{"compound": "Cs2PdF6", "space_group": "Fm-3m", "method": "SevenNet-0+D3(BJ) (machine-learned potential)", "remark": "without LO-TO splitting", "highest zone-center phonon frequency [cm⁻¹]": 585}
{"compound": "orthorhombic divanadium pentoxide", "space_group": "Pmmn", "experimental value": "volume = 12.65 Å³/atom (diffraction)", "method": "PET-OMat-S+D3(BJ) (machine-learned potential)", "volume [Å³ per atom]": 13.0}
{"compound": "O1-nickel(IV) oxide", "system": "+0.75% biaxial strain in the (0001) plane", "method": "r2SCAN+rVV10", "remark": "without LO-TO splitting", "highest zone-center phonon frequency [cm⁻¹]": 674}
{"compound": "defect chalcopyrite zinc indium telluride", "system": "at 1.5 GPa", "method": "PET-OMat-S (machine-learned potential)", "lowest optical phonon at the zone centre (negative if imaginary) [cm⁻¹]": 49.82}
{"compound": "In2Ga3BSb6", "space_group": "P3m1", "method": "DFT (LDA)", "formation energy [eV per atom]": 0.10}
{"compound": "TaW", "space_group": "Cmme", "method": "DFT (PBEsol)", "remark": "without LO-TO splitting", "highest zone-center phonon frequency [cm⁻¹]": 202}
{"compound": "Co2NiSi6", "space_group": "I4/mmm", "system": "+2% uniaxial strain along [100]", "method": "DFT (PBE)", "lowest optical phonon at the zone centre (negative if imaginary) [cm⁻¹]": 132.4}
{"compound": "InBN2", "space_group": "Cm", "system": "at 12 GPa", "method": "rev-vdW-DF2", "volume [Å³ per atom]": 10.2}